Simulation summary

According to PW91, AlB2N2P (Cm) (on the lattice of GaB2N2P) has a directionally averaged hole effective mass (harmonic mean) of 0.510 m_e.

At the PBE+U level, VFeSb (F-43m) (on the lattice of NbFeSb) (remark: doubtful; without LO-TO splitting) shows a maximum zone-center phonon frequency (no LO-TO splitting) of 235 1/cm.

According to PBE, TiCo2Ta (P4/mmm) (+1.2% shear strain between [001] and [110]) has a net spin moment of 0.00 Bohr magnetons per atom.

According to HSE06, Ge3Hf3N8 (P-6) (+1% biaxial strain in the (0001) plane) has a calculated band gap of 2.87 eV.

According to LAK, rock-salt InN (Fm-3m) has a bulk modulus K of 171 GPa. As measured, it has a bulk modulus of 170 GPa.

At the HSE06@PBE level, a sheet of ZnCdF4 (+3.6% uniaxial strain along a shortest lattice vector) shows a CBM depth below vacuum of 4.31 eV.

At the MACE-MPA-0 (machine-learned potential) level, Al3Mo (I4/mmm) shows an elastic constant C44 of 113.1 GPa and a Poisson's ratio from the Hill-averaged bulk and shear moduli of 0.271.

According to r2SCAN+rVV10, SnPS3 (Pc) has an electron effective mass m* of 0.72 m_e.

At the LDA level, Ruddlesden-Popper Ba2SnO4 (I4/mmm) (remark: doubtful: it includes the strain energy of another functional's geometry) shows a formation energy from the elements of -2.78 eV/atom.

At the PBEsol level, LuYO3 (P3m1) shows a volume of 12.7 Å³ per atom.

At the PBE level, Al4C2Ge (R3m) (at 3 GPa) shows a ΔV/V of -2.960 %.

According to SevenNet-0 (machine-learned potential), SnGe6Si (P3m1) has a volume of 24.7 Å³ per atom.